crystal	symmetry	system	observed	functional	remark	result
Os₂B₃ (101̄0) surface	P6₃/mmc	-	-	r²SCAN	-	work function φ 5.17 eV
Sc2Mg4Co	I4/mmm	(001) surface, slab: large	-	r²SCAN	-	H adsorption energy (r2SCAN) -0.01 eV; adsorption energy of CH₃ calculated with the r²SCAN functional 0.69 eV; r²SCAN adsorption energy difference ΔE_H − ΔE_CH₃ -0.70 eV
PbZrO₄ (010) surface	P2/c	-	-	r²SCAN+rVV10	-	VBM depth below vacuum 7.28 eV
Pd₂₀Hg₃P₆ (111) surface	Fm3̄m	-	-	RPBE	on the Pd6Hg side of (111), next to Pd	E_a(H₂(g) dissociative adsorption, RPBE) 0.48 eV; RPBE transition-state energy for H₂ dissociation 0.48 eV; RPBE dissociative adsorption energy of H₂ (adjacent fragments) 0.09 eV
Hf₃IrCu₂ (101̄1) surface	P3̄m1	-	-	r²SCAN	-	surface energy γ 1.94 J m-2
SrZrP2	R-3m	-	-	r²SCAN	-	crystal density 4.33 g/cm3; decomposition energy (negative if stable) -28 meV atom⁻¹; E_coh per atom 5.00 eV/atom; DOS(E_F) 0.10 per eV per atom
Ba₃CuGa₂ (111) surface	C2/c	-	-	r²SCAN	-	surface energy γ 0.54 J m-2
Ga₂Se₃ (gallium(III) selenide)	R3̄m	-	Ga2Se3 (β, Cc): band gap = 2.04 eV (77 K, indirect, electroabsorption)	HSE06	-	theoretical E_gap 0.07 eV
CaLa5S8	I-4	-	-	r²SCAN+rVV10	-	theoretical E_gap 0.00 eV
Ta₄N₅	I4/m	compare: mixture	-	LDA	-	LDA equilibrium volume 10.81 Å³ per atom; LDA-calculated formation enthalpy ΔH_f at 0 K -1.475 eV/atom
BeSnP2	I-42d	-	-	r²SCAN	-	r2SCAN high-frequency relative permittivity 9.80
Zn₂InGaO₅	P6₃/mmc	-	band gap = 3.16 eV (powder, diffuse reflectance), band gap = 3.23 eV (powder, optical gap)	HSE06	-	theoretical smallest direct gap 3.10 eV; theoretical E_gap with SO coupling 3.08 eV
CuGePS	Pmn21	-	-	r²SCAN	-	magnetization M 0.00 μB per atom
TiV₂ (103) surface	I4/mmm	-	-	r²SCAN	-	adsorption energy of OH calculated with the r²SCAN functional -2.614 eV
Cu₂Al₂Se₃S	C2	-	-	r²SCAN+rVV10	-	atomic volume 20.5 Å³ per atom
La₄GeSe₃ (105) surface	I4/mmm	-	-	r²SCAN	-	surface energy γ 0.83 J m-2
anti-Th3P4-type La₄Sb₃	-	-	volume = 31.89 Å³/atom (diffraction)	r²SCAN+rVV10	-	atomic volume 32.3 Å³ per atom
orthorhombic antiperovskite Sr₃SiO	-	fluorine at the oxygen position	-	a hydrogen-like model (on r²SCAN+rVV10's band mass)	a hydrogen-like estimate	HSE06 donor charge transition level below the conduction band minimum 0.00 eV; HSE06 depth of the defect's deepest level from the nearer band edge 0.00 eV
Sr₂AuSb	Fm3̄m	-	-	r²SCANh	-	E_form -1.08 eV/atom
PbZr4N3	P63/mmc	-	-	r²SCAN	-	magnetization M 0.00 μB per atom
La8Ti8Sb7AsO48	P312	-	-	HSE06	-	theoretical E_gap with SO coupling 4.67 eV; crystal density 5.48 g/cm3; decomposition energy (negative if stable) 11 meV atom⁻¹
FeNi₂B	Pnma	-	-	r²SCAN	-	B_0 225 GPa
UCu₄Si₂	Cmmm	-	-	r²SCAN	-	E_form -0.27 eV/atom
Sr₆La₂Al₅Ta₃O₂₄	R3̄m	-	-	HSE06	-	theoretical E_gap with SO coupling 5.02 eV; crystal density 6.71 g/cm3; decomposition energy (negative if stable) 10 meV atom⁻¹